r2SCAN meta-GGA predicts that Ba4Si4O11 [P2_1, #4] has a cell volume per atom of 16.6 Å3/atom.

r2SCAN+rVV10 predicts that Mn2Sb2S5 [C2/m, #12] has a cell volume per atom of 21.7 Å3/atom.

r2SCAN+rVV10 gives TlPb6Bi3 [R-3m, #166] a cell volume per atom of 30.6 Å3/atom.

r2SCAN+U gives CdNiPd2O6 [Cmmm, #65] a cell volume per atom of 11.0 Å3/atom.

r2SCAN meta-GGA gives ScGaO3 [P6_3/mmc, #194] a cell volume per atom of 11.0 Å3/atom.

r2SCAN meta-GGA gives Ba3Ir2O9 [R-3c] a cell volume per atom of 14.6 Å3/atom.

r2SCAN meta-GGA gives LiNbO3-type lithium metatantalate a cell volume per atom of 10.5 Å3/atom. Experimentally, LiTaO3 (R3c) has a volume of 10.57 Å³/atom (293 K, diffraction).

r2SCAN meta-GGA gives ErWB4 [P6/mmm] a cell volume per atom of 9.8 Å3/atom.

r2SCAN meta-GGA gives SrCa3Te4 [Pm-3m] a cell volume per atom of 33.9 Å3/atom.

r2SCAN meta-GGA predicts that MoTc6Ni [P-6m2, #187] has a cell volume per atom of 14.0 Å3/atom.

r2SCAN+rVV10 gives AgCuZnAlSe4 [I-4, #82] a cell volume per atom of 22.6 Å3/atom.

r2SCAN meta-GGA gives Lu2HfZrAuTl3 [P4mm] a cell volume per atom of 22.8 Å3/atom.

r2SCAN+rVV10 predicts that Pb4MgSe5 [I4/m] has a cell volume per atom of 27.4 Å3/atom.

r2SCAN meta-GGA gives LaBiTeO6 [P2_12_12_1, #19] a cell volume per atom of 14.9 Å3/atom.

r2SCAN meta-GGA predicts that CaMnSb3 [Pbcm, #57] has a cell volume per atom of 25.8 Å3/atom.

r2SCAN meta-GGA predicts that CsPt9AgGeAs2 [Amm2, #38] has a cell volume per atom of 18.9 Å3/atom.

r2SCAN meta-GGA predicts that MgTaC2 [R-3m] has a cell volume per atom of 11.6 Å3/atom.

r2SCAN meta-GGA gives MgScGaS4 [Pnma, #62] (without spin polarization) a cell volume per atom of 20.7 Å3/atom.

r2SCAN+rVV10 gives TiO(NO3)2 (titanium oxynitrate) [P2_1/m, #11] a cell volume per atom of 12.0 Å3/atom.

r2SCAN meta-GGA predicts that LiZnGe [P-6m2, #187] has a cell volume per atom of 16.1 Å3/atom. In the lab, LiZnGe (P-6m2) shows a volume of 16.49 Å³/atom (diffraction).

HSE06 hybrid DFT predicts that Rb2Mg6O7 [P4_2/mnm, #136] has a cell volume per atom of 14.8 Å3/atom.

r2SCAN+rVV10 gives PbSnS2 [P2_1/c, #14] a cell volume per atom of 25.4 Å3/atom.

r2SCANh predicts that Ni4In7SnO16 [P2/m, #10] has a cell volume per atom of 12.4 Å3/atom.

r2SCAN meta-GGA gives Cd2SnP2Se [I-4m2, #119] a cell volume per atom of 26.6 Å3/atom.